Calculated properties

[r2SCAN meta-GGA] tetragonal zircon BiVO4 (space group I41/amd), -2.4% biaxial strain in the (001) plane: lattice parameter along the a axis = 7.134 angstrom, length of lattice vector c = 6.564 angstrom, theoretical density = 6.440 g/cm^3, mean nearest-neighbour distance = 1.814 angstrom, shortest Bi–neighbor distance in the first coordination shell = 2.321 angstrom, largest Bi–ligand distance in the first coordination shell = 2.541 angstrom [experiment: unstrained BiVO4 (dreyerite, I41/amd): density 6.25 g/cm³ (X-ray); unstrained BiVO4 (dreyerite, zircon type, I41/amd): a = 7.303 Å (single crystal, X-ray diffraction)]
[r2SCAN meta-GGA] Mg3Cd2Zn3O8 (space group Cm), at 6 GPa: lattice parameter along the a axis = 22.13 angstrom, b-axis length = 3.271 angstrom, length of lattice vector c = 5.653 angstrom, theoretical density = 5.222 g/cm^3, mean nearest-neighbour distance = 1.965 angstrom, shortest Zn–neighbor distance in the first coordination shell = 1.938 angstrom
[HSE06 hybrid DFT] TlAgRb2F6 (space group C2/m), uniaxial strain ε = -1% along [100]: lattice parameter along the a axis = 10.98 angstrom, b-axis length = 6.383 angstrom, length of lattice vector c = 6.502 angstrom, theoretical density = 5.301 g/cm^3, mean nearest-neighbour distance = 2.328 angstrom, shortest F–neighbor distance in the first coordination shell = 2.170 angstrom
[r2SCAN meta-GGA] Al2Ba3GeSi (space group Imm2): lattice parameter along the a axis = 4.323 angstrom, b-axis length = 5.151 angstrom, length of lattice vector c = 19.99 angstrom, theoretical density = 4.227 g/cm^3, mean nearest-neighbour distance = 2.981 angstrom
[GGA-PBEsol] Cu2LiNa2FrP2 (space group C2/m), under an applied pressure of 3 GPa: lattice parameter along the a axis = 9.192 angstrom, b-axis length = 5.352 angstrom, length of lattice vector c = 7.160 angstrom, theoretical density = 4.726 g/cm^3, mean nearest-neighbour distance = 2.585 angstrom, shortest P–neighbor distance in the first coordination shell = 2.202 angstrom
[r2SCAN meta-GGA] ZnAg2Au3 (space group Cmmm): lattice parameter along the a axis = 4.134 angstrom, length of lattice vector c = 7.826 angstrom, theoretical density = 14.30 g/cm^3, mean nearest-neighbour distance = 2.797 angstrom
[r2SCAN meta-GGA] Ga2CuNi3Hf2 (space group P3m1), uniaxial strain ε = +0.75% along [0001]: lattice parameter along the a axis = 4.063 angstrom, length of lattice vector c = 8.017 angstrom, theoretical density = 10.67 g/cm^3, mean nearest-neighbour distance = 2.491 angstrom, shortest Ni–neighbor distance in the first coordination shell = 2.403 angstrom, largest Ni–ligand distance in the first coordination shell = 2.732 angstrom
[r2SCAN meta-GGA] V8Au (space group I4/mmm), +2% uniaxial strain along [001]: lattice parameter along the a axis = 8.870 angstrom, length of lattice vector c = 3.153 angstrom, theoretical density = 8.094 g/cm^3, mean nearest-neighbour distance = 2.555 angstrom, shortest Au–neighbor distance in the first coordination shell = 2.693 angstrom, largest Au–ligand distance in the first coordination shell = 3.153 angstrom
[GGA-PBEsol] CaSrSSe (space group R3m): lattice parameter along the a axis = 4.187 angstrom, length of lattice vector c = 20.55 angstrom, theoretical density = 3.813 g/cm^3, mean nearest-neighbour distance = 2.920 angstrom
[r2SCAN+D3(BJ)] CH7N7O4 (space group Pc), under an applied pressure of 2 GPa: lattice parameter along the a axis = 3.250 angstrom, b-axis length = 7.123 angstrom, length of lattice vector c = 13.56 angstrom, theoretical density = 1.929 g/cm^3, mean nearest-neighbour distance = 1.115 angstrom, shortest H–neighbor distance in the first coordination shell = 1.007 angstrom [experiment: CH7N7O4 (Pc): a = 3.599 Å (single crystal, 293 K, single-crystal X-ray diffraction, on the paper's own axes)]
[r2SCAN meta-GGA] ZrTa2Mo2C5 (space group C2/m): lattice parameter along the a axis = 10.52 angstrom, b-axis length = 3.157 angstrom, length of lattice vector c = 7.858 angstrom, theoretical density = 10.33 g/cm^3, mean nearest-neighbour distance = 2.154 angstrom, conventional-cell β = 119.7 deg
[r2SCAN meta-GGA] NiB4 (space group R-3m), biaxially strained by -1.6% in the (0001) plane: lattice parameter along the a axis = 2.856 angstrom, length of lattice vector c = 15.11 angstrom, theoretical density = 4.756 g/cm^3, mean nearest-neighbour distance = 1.753 angstrom, shortest Ni–neighbor distance in the first coordination shell = 2.079 angstrom, largest Ni–ligand distance in the first coordination shell = 2.098 angstrom